DFT results

Ba3Mg4Ge4 (space group I4/mmm), pH: 7
functional: a Pourbaix diagram (r²SCAN, with tabulated energies of ions and oxides)
ΔG_pbx (pH 7, 1.23 V): 5.95 eV/atom
dissolved plus gaseous atom fraction on an O- and H-free basis (pH = 7, E = 1.23 V): 100 %
PBR based on oxygen-containing solid products (pH 7, 1.23 V): 0.0